Simulation summary

Within PET-OMat-S (machine-learned potential), InGaAl₄P₂As₄ (Cm, monoclinic) (constrained to the InGaAl₄P₂Sb₄ lattice) (remark: without LO-TO splitting) is found to have a highest Γ-point phonon frequency of 333 1/cm.
MgPb₄SeTe₄ (Imm2, orthorhombic) (constrained to the MgHg₄SeTe₄ lattice) was studied in PBEsol (remark: without LO-TO splitting), where its highest Γ-point phonon frequency equals 487 1/cm.
Within PBEsol, AlBN₂ (R3m, rhombohedral) (at a pressure of 10 GPa) (remark: without LO-TO splitting) is found to have a highest Γ-point phonon frequency of 1186 1/cm.
GaAlAsBi (P3m1) was studied in PET-OMAD-S (machine-learned potential) (remark: without LO-TO splitting), where its highest Γ-point phonon frequency equals 305 1/cm.
NaGeSb (P6₃mc, hexagonal) ((0001) biaxial strain, ε = +2%) was studied in r²SCAN (remark: without LO-TO splitting), where its highest Γ-point phonon frequency equals 219 1/cm.
Within rVV10, W₂TiMoSe₈ (Pmm2, orthorhombic) (remark: without LO-TO splitting) is found to have a highest Γ-point phonon frequency of 309 1/cm.
Within PBEsol, BaCaTe2 (R3m) (on the lattice of BaSrTe2) (remark: without LO-TO splitting) is found to have a highest Γ-point phonon frequency of 178 1/cm.
BClBrI (P2₁/m, monoclinic) was studied in PET-OMat-S+D3(BJ) (machine-learned potential) (remark: without LO-TO splitting), where its highest Γ-point phonon frequency equals 870 1/cm.
Within optB88-vdW, monteponite (CdO) (remark: without LO-TO splitting) is found to have a highest Γ-point phonon frequency of 252 1/cm. Experimentally, CdO (Fm-3m) has a highest zone-centre phonon of 262 cm⁻¹ (rocksalt, infrared measurements).
chalcostibite CuSbS₂ ((100) biaxial strain, ε = +1.2%) was studied in r²SCAN (remark: without LO-TO splitting), where its highest Γ-point phonon frequency equals 336 1/cm. In experiments on CuSbS2 (orthorhombic chalcostibite, Pnma), the highest zone-centre phonon is 332 cm⁻¹ (film, Raman spectroscopy).
Within PBEsol, Ag₃Sb₁₁ (Cm, monoclinic) (remark: without LO-TO splitting) is found to have a highest Γ-point phonon frequency of 187 1/cm.
Within PET-OMat-S+D3(BJ) (machine-learned potential), Ga₄P₃Sb (Amm2, orthorhombic) (constrained to the In₄P₃Sb lattice) (remark: without LO-TO splitting) is found to have a highest Γ-point phonon frequency of 269 1/cm.
Cd₅Se₃Te₂ (R3m, rhombohedral) (uniaxial strain ε = -1.5% along [0001]) was studied in bond-order (force field) (remark: without LO-TO splitting), where its highest Γ-point phonon frequency equals 220 1/cm.
LaHf₂Hg₃In₆ (C2/m, monoclinic) was studied in r²SCAN (remark: without LO-TO splitting), where its highest Γ-point phonon frequency equals 183 1/cm.
PbCd3S4 (Cm) (+1% biaxial strain in the (100) plane) was studied in PBEsol (remark: without LO-TO splitting), where its highest Γ-point phonon frequency equals 305 1/cm.
SrZn₄ (I4/mmm, tetragonal) was studied in PBEsol (remark: without LO-TO splitting), where its highest Γ-point phonon frequency equals 223 1/cm.